DFT results

GdHfMn<sub>4</sub> (space group #194) was studied in PBE+U, where its a-axis lattice constant equals 5.232 Å and its unit cell dimension c equals 15.85 Å.

TiTaSiGe (space group #47) was studied in GGA-PBE, where its a-axis lattice constant equals 3.614 Å, its unit-cell parameter b equals 4.663 Å, its unit cell dimension c equals 7.571 Å, its calculated density equals 8.578 g/cm3 and its average nearest-neighbour interatomic distance equals 2.602 Å.

HfZrS2Se2 (space group C2) (C2 order with 67% unlike pairs) was studied in r²SCAN, where its a-axis lattice constant equals 8.462 Å, its unit-cell parameter b equals 10.82 Å, its unit cell dimension c equals 5.941 Å, its calculated density equals 4.213 g/cm3 and its average nearest-neighbour interatomic distance equals 2.431 Å.

Within GGA-PBE, KLaCrO<sub>4</sub> (space group #65) (spin-paired calculation) is found to have an a-axis lattice constant of 5.342 Å, a unit-cell parameter b of 12.88 Å, a unit cell dimension c of 5.323 Å, a calculated density of 5.333 g/cm3 and an average nearest-neighbour interatomic distance of 2.102 Å.

TiO<sub>2</sub>-II (uniaxial strain ε = -1% along [001]) was studied in DFT-LDA, where its a-axis lattice constant equals 4.525 Å, its unit-cell parameter b equals 5.457 Å, its unit cell dimension c equals 4.805 Å, its calculated density equals 4.471 g/cm3, its average nearest-neighbour interatomic distance equals 1.860 Å and its shortest O–neighbor distance in the first coordination shell equals 1.860 Å. As measured, TiO2 (Pbcn) has a = 4.531, b = 5.501, c = 4.906 Å (powder, on the paper's own axes). As measured, unstrained TiO2 (TiO2 II (α-PbO2 type), Pbcn) has a density of 4.329 g/cm³.

Zr<sub>2</sub>Ti<sub>2</sub>NbN<sub>5</sub> (space group #71) was studied in GGA-PBEsol, where its a-axis lattice constant equals 3.100 Å, its unit-cell parameter b equals 4.408 Å, its unit cell dimension c equals 15.52 Å, its calculated density equals 6.909 g/cm3, its average nearest-neighbour interatomic distance equals 2.169 Å and its shortest Ti–neighbor distance in the first coordination shell equals 2.148 Å.

CaHBr (space group P4/nmm) (+2% biaxial strain in the (001) plane) was studied in PBE+D3(BJ), where its a-axis lattice constant equals 3.901 Å, its unit cell dimension c equals 7.441 Å, its calculated density equals 3.549 g/cm3, its average nearest-neighbour interatomic distance equals 2.554 Å, its shortest Ca–neighbor distance in the first coordination shell equals 2.317 Å and its maximum first-shell Ca–neighbour separation r<sub>max</sub> equals 2.317 Å. Measurements on unstrained CaHBr (PbFCl type, P4/nmm) find a = 3.858, c = 7.911 Å and a density of 3.41 g/cm³.

Within GGA-PBE, Ti<sub>2</sub>Ga (space group #194) (uniaxial strain ε = +2% along [11-20]) is found to have an a-axis lattice constant of 4.524 Å, a unit cell dimension c of 5.453 Å, a calculated density of 5.608 g/cm3, an average nearest-neighbour interatomic distance of 2.653 Å, a shortest Ti–neighbor distance in the first coordination shell of 2.616 Å and a maximum first-shell Ti–neighbour separation r<sub>max</sub> of 2.985 Å. In experiments on unstrained Ti2Ga (Ni2In type, P63/mmc), a = 4.51, c = 5.5 Å (approximate composition, X-ray diffraction).

In<sub>2</sub>GaAl<sub>3</sub>P<sub>2</sub>N<sub>4</sub> (space group #1) (biaxial ε<sub>∥</sub> = +3.6%, (001) plane) was studied in GGA-PBE, where its a-axis lattice constant equals 5.867 Å, its unit-cell parameter b equals 6.251 Å, its unit cell dimension c equals 6.038 Å, its calculated density equals 4.334 g/cm3, its average nearest-neighbour interatomic distance equals 2.075 Å and its shortest Ga–neighbor distance in the first coordination shell equals 1.989 Å.

Within GGA-PBEsol, In<sub>3</sub>As<sub>2</sub>Sb (space group #156) is found to have an a-axis lattice constant of 4.398 Å, a unit cell dimension c of 21.71 Å, a calculated density of 5.625 g/cm3 and an average nearest-neighbour interatomic distance of 2.678 Å.

Within GGA-PBEsol, CsRbSnI<sub>6</sub> (space group #216) is found to have an a-axis lattice constant of 11.51 Å, a calculated density of 4.785 g/cm3 and an average nearest-neighbour interatomic distance of 3.136 Å.

Within GGA-PBEsol, Ni<sub>3</sub>Cu<sub>3</sub>Sn<sub>2</sub> (space group #160) (under 5 GPa) is found to have an a-axis lattice constant of 4.153 Å, a unit cell dimension c of 20.40 Å, a calculated density of 9.875 g/cm3, an average nearest-neighbour interatomic distance of 2.533 Å, a shortest Ni–neighbor distance in the first coordination shell of 2.526 Å and a maximum first-shell Ni–neighbour separation r<sub>max</sub> of 2.571 Å.

IrO<sub>2</sub> (space group #136) (biaxial ε<sub>∥</sub> = -3%, (001) plane) was studied in GGA-PBE, where its a-axis lattice constant equals 4.404 Å, its unit cell dimension c equals 3.249 Å, its calculated density equals 11.82 g/cm3, its average nearest-neighbour interatomic distance equals 1.942 Å, its shortest Ir–neighbor distance in the first coordination shell equals 1.942 Å and its maximum first-shell Ir–neighbour separation r<sub>max</sub> equals 2.003 Å. In experiments on unstrained IrO2 (rutile, P42/mnm), a = 4.49, c = 3.14 Å. In experiments on unstrained IrO2 (tetragonal, P42/mnm), the density is 11.66 g/cm³.

hexagonal ZnS was studied in GGA-PBEsol, where its a-axis lattice constant equals 3.785 Å, its unit cell dimension c equals 6.212 Å, its calculated density equals 4.198 g/cm3 and its average nearest-neighbour interatomic distance equals 2.321 Å. Measurements on it find a = 3.814, c = 6.257 Å (wurtzite) and a density of 4.09 g/cm³ (wurtzite 2H, X-ray density).

Within PBE+U, MnNiGaO<sub>4</sub> (space group #74) is found to have an a-axis lattice constant of 5.930 Å, a unit-cell parameter b of 6.020 Å and a unit cell dimension c of 8.574 Å.

Within r²SCAN+D3(BJ), t-Se (uniaxial strain ε = +2% along [11-20]) (remark: doubtful) is found to have an a-axis lattice constant of 4.309 Å. As measured, unstrained Se (γ, A8, P3121) has a = 4.366, c = 4.954 Å (298 K).